DFT results

Calculations on Heusler LiAg2In in Fm-3m with PBEsol yield a length of lattice vector a of 6.5059 angstrom. Experimentally, it has a = 6.57 Å (diffraction).
Calculations on SrZrO₃ perovskite (+3% biaxial strain in the (001) film plane, Pnma symmetry, axes of the pseudocubic cell with a ≤ b) with PBEsol (remark: not checked against measurements) yield a length of lattice vector a of 4.212 angstrom, a b-axis lattice constant of 4.212 angstrom, a c-axis lattice constant of 4.014 angstrom, a unit-cell volume per formula unit (V/Z) of 71.22 Å^3 and an average bond angle at anions shared by neighboring octahedra of 156.3 deg.
With LDA, we obtain for perovskite SrTiO₃ with 2 Al substituting for Ti and 1 O vacancy per 4 formula units (most stable configuration found, fully relaxed, P4/mmm symmetry, pseudocubic a ≤ b ≤ c) (remark: not checked against measurements) a length of lattice vector a of 3.776 angstrom, a b-axis lattice constant of 3.776 angstrom, a c-axis lattice constant of 3.852 angstrom, a unit-cell volume per formula unit (V/Z) of 54.90 Å^3 and an average bond angle at anions shared by neighboring octahedra of 171.7 deg.
With r²SCAN+rVV10, we obtain for In-substituted AlN in the layered hexagonal phase, kept flat, with In at 33.3% cation-site occupancy (wz (0001) in-plane lattice, ε_∥ = -3%, 1 SQS, Al₃₂In₁₆N₄₈) (remark: not checked against measurements) a unit-cell dimension a of 3.144 angstrom and a c-axis lattice parameter of 5.758 angstrom.
With r²SCAN, we obtain for polar orthorhombic Hf₀.₅Zr₀.₅O₂ (space group Pca2₁) (film orientation (101), -1% biaxial strain, Hf₁₆Zr₁₆O₆₄ simulation cell, one quasi-random structure) (remark: not checked against measurements) a unit-cell dimension a of 5.264 angstrom, a b lattice parameter of 5.000 angstrom and a c-axis lattice parameter of 5.075 angstrom.
Calculations on rock-salt AlN doped with 66.7 at.% Ga (cation basis) (relaxed lattice parameters and positions (zero stress), one Ga₃₂Al₁₆N₄₈ SQS, no configurational averaging) with LDA yield a unit-cell dimension a of 4.130 angstrom.
Calculations on wurtzite AlN in which Hf replaces 2.08% of the cations and C replaces 2.08% of the anions (relaxed lattice parameters and positions (zero stress), one Al₄₇HfCN₄₇ SQS, no configurational averaging) with r²SCAN+rVV10 (remark: not checked against measurements) yield a unit-cell dimension a of 3.121 angstrom and a c-axis lattice parameter of 4.966 angstrom.
With r²SCAN+rVV10, we obtain for Sr+Sn co-substituted rocksalt AlN (cation-site fractions: 4.17% Sr, 4.17% Sn) (relaxed lattice parameters and positions (zero stress), one Al₄₄Sr₂Sn₂N₄₈ SQS, no configurational averaging) (remark: not checked against measurements) a unit-cell dimension a of 4.127 angstrom.
With LDA, we obtain for zb-ZnO:Be with Be on 41.7% of cation sites (relaxed lattice parameters and positions (zero stress), one Zn₂₈Be₂₀O₄₈ SQS, no configurational averaging) (remark: not checked against measurements) a unit-cell dimension a of 4.180 angstrom.
With PBEsol, we obtain for wz-GaN with a cation-site B concentration of 8.33% (film orientation (0001), +3% biaxial strain, Ga₄₄B₄N₄₈ simulation cell, one quasi-random structure) (remark: not checked against measurements) a unit-cell dimension a of 3.224 angstrom and a c-axis lattice parameter of 5.028 angstrom.
Calculations on Ruddlesden-Popper Sr₂TiO₄ with 4 Sr replaced by Ba per 4 formula units (lowest arrangement found, stress-free, space group P4/nmm, the ideal Ruddlesden-Popper cell's axes a ≤ b) with r²SCAN+rVV10 (remark: not checked against measurements) yield a length of lattice vector a of 3.937 angstrom, a b-axis lattice constant of 3.937 angstrom, a c-axis lattice constant of 12.928 angstrom, a unit-cell volume per formula unit (V/Z) of 100.19 Å^3 and an average bond angle at anions shared by neighboring octahedra of 179.9 deg.
With PBEsol, we obtain for wurtzite BeO with Mg on 25% of the cation sites (stress-free, one quasi-random Be36Mg12O48 cell) (remark: not checked against measurements) a unit-cell dimension a of 2.850 angstrom and a c-axis lattice parameter of 4.515 angstrom.
Calculations on tetragonal AuNa₂ in No. 140 with r²SCAN yield a length of lattice vector a of 7.334 angstrom and a c-axis lattice parameter of 5.555 angstrom. When AuNa2 (I4/mcm) is measured, a = 7.417, c = 5.522 Å (CuAl2 type).
With LDA, we obtain for zb-Ga₀.₇₅Sc₀.₂₅N:In with In on 4.17% of cation sites (relaxed lattice parameters and positions (zero stress), one Ga₃₄Sc₁₂In₂N₄₈ SQS, no configurational averaging) (remark: not checked against measurements) a unit-cell dimension a of 4.563 angstrom.
With r²SCAN, we obtain for orthorhombic MoPt₂ in No. 71 (remark: the lattice has imaginary phonons at 295 K in one or more functionals) a length of lattice vector a of 2.760 angstrom, a b lattice parameter of 3.9544 angstrom and a c-axis lattice parameter of 8.3083 angstrom. As measured, it has a = 2.765, b = 3.938, c = 8.296 Å (diffraction, on the paper's own axes).
With RPBE, we obtain for L10 GaTi a length of lattice vector a of 2.8442 angstrom and a c-axis lattice parameter of 4.0077 angstrom.
With r²SCAN, we obtain for zb-GaN:In with In on 16.7% of cation sites (relaxed lattice parameters and positions (zero stress), one Ga₄₀In₈N₄₈ SQS, no configurational averaging) (remark: not checked against measurements) a unit-cell dimension a of 4.580 angstrom.
Calculations on CaTiO₃ perovskite ((001) film clamped to the lattice of SrMoO3, space group Pmn21, pseudocubic axes a ≤ b) with r²SCAN+rVV10 (remark: not checked against measurements) yield a length of lattice vector a of 3.961 angstrom, a b-axis lattice constant of 3.961 angstrom, a c-axis lattice constant of 3.722 angstrom, a unit-cell volume per formula unit (V/Z) of 58.39 Å^3 and an average bond angle at anions shared by neighboring octahedra of 153.5 deg.
With r²SCAN+rVV10, we obtain for BaZrO₃ perovskite ((001) film at +2% biaxial strain, space group Fmmm, pseudocubic axes a ≤ b) (remark: not checked against measurements) a length of lattice vector a of 4.278 angstrom, a b-axis lattice constant of 4.278 angstrom, a c-axis lattice constant of 4.150 angstrom, a unit-cell volume per formula unit (V/Z) of 75.94 Å^3 and an average bond angle at anions shared by neighboring octahedra of 175.9 deg.
Calculations on La-substituted GaN in the layered hexagonal phase, kept flat, with La at 33.3% cation-site occupancy (wz (0001) in-plane lattice, ε_∥ = 0%, 1 SQS, Ga₃₂La₁₆N₄₈) with PBEsol (remark: not checked against measurements) yield a unit-cell dimension a of 3.431 angstrom and a c-axis lattice parameter of 5.974 angstrom.
Calculations on wurtzite ZnO with Ca on 25% of the cation sites ((0001) film at -1% biaxial strain, one quasi-random Zn36Ca12O48 cell) with PBEsol (remark: not checked against measurements) yield a unit-cell dimension a of 3.331 angstrom and a c-axis lattice parameter of 5.313 angstrom.
With PBEsol, we obtain for cubic elemental rhodium (Rh) in No. 225 (held under 4 GPa hydrostatic compression) a length of lattice vector a of 3.764 angstrom. When Rh (fcc, Fm-3m) at ambient pressure is measured, a = 3.8 Å (298 K).
Calculations on zinc blende GaN with In on 41.7% of the cation sites (stress-free, one quasi-random Ga28In20N48 cell) with PBEsol (remark: not checked against measurements) yield a unit-cell dimension a of 4.698 angstrom.
With LDA, we obtain for B-substituted GaN in the layered hexagonal phase, kept flat, with B at 4.17% cation-site occupancy (relaxed lattice parameters and positions (zero stress), one Ga₄₆B₂N₄₈ SQS, no configurational averaging) (remark: not checked against measurements) a unit-cell dimension a of 3.231 angstrom and a c-axis lattice parameter of 4.800 angstrom.
With LDA, we obtain for rutile TiO2 with 1 Sn for Ti in 8 formula units ((001) film at 0% biaxial strain, space group C2/m, the ideal rutile cell's axes a ≤ b) (remark: not checked against measurements) a length of lattice vector a of 4.577 angstrom, a b-axis lattice constant of 4.577 angstrom, a c-axis lattice constant of 2.953 angstrom and a unit-cell volume per formula unit (V/Z) of 30.93 Å^3.
With r²SCAN, we obtain for polar o-HfO₂ co-doped on the cation sublattice with Ba (3.12%) and Nb (6.25%) (relaxed lattice parameters and positions (zero stress), one Hf₂₉Nb₂BaO₆₄ SQS, no configurational averaging) (remark: not checked against measurements) a unit-cell dimension a of 5.269 angstrom, a b lattice parameter of 5.050 angstrom and a c-axis lattice parameter of 5.082 angstrom.
With LDA, we obtain for wz-AlN with a cation-site Cr concentration of 4.17% (relaxed lattice parameters and positions (zero stress), one Al₄₆Cr₂N₄₈ SQS, no configurational averaging) (remark: not checked against measurements) a unit-cell dimension a of 3.096 angstrom and a c-axis lattice parameter of 4.939 angstrom.
With LDA, we obtain for B-substituted Al₀.₆₇Sc₀.₃₃N in the layered hexagonal phase, kept flat, with B at 12.5% cation-site occupancy (relaxed lattice parameters and positions (zero stress), one Al₂₆Sc₁₆B₆N₄₈ SQS, no configurational averaging) (remark: not checked against measurements) a unit-cell dimension a of 3.340 angstrom and a c-axis lattice parameter of 4.357 angstrom.
Calculations on Sc-substituted GaN in the layered hexagonal phase, kept flat, with Sc at 41.7% cation-site occupancy (wz (0001) in-plane lattice, ε_∥ = -2%, 1 SQS, Ga₂₈Sc₂₀N₄₈) with r²SCAN (remark: not checked against measurements) yield a unit-cell dimension a of 3.271 angstrom and a c-axis lattice parameter of 5.017 angstrom.
With LDA, we obtain for wurtzite GaN with Ca on 25% of the cation sites and Ti on 25% of the cation sites (stress-free, one quasi-random Ga24Ca12Ti12N48 cell) (remark: not checked against measurements) a unit-cell dimension a of 3.338 angstrom and a c-axis lattice parameter of 5.179 angstrom.
Calculations on orthorhombic Rb₂Sb₄Zn₅ in No. 63 (cell setting with b < a < c) with r²SCAN (remark: without dispersion, so weakly bound layers or chains may lie too far apart) yield a length of lattice vector a of 12.415 angstrom, a b lattice parameter of 7.603 angstrom and a c-axis lattice parameter of 12.475 angstrom. Experiment gives it a = 12.398, b = 7.552, c = 12.451 Å (200 K, diffraction, on the paper's own axes).
With PBEsol, we obtain for r-TiO₂ (rutile phase) ((100) film strained 25% of the way to the lattice of RhO2, space group Pnn2, the ideal rutile cell's axes) (remark: not checked against measurements) a length of lattice vector a of 4.586 angstrom, a b-axis lattice constant of 4.562 angstrom, a c-axis lattice constant of 2.974 angstrom and a unit-cell volume per formula unit (V/Z) of 31.11 Å^3.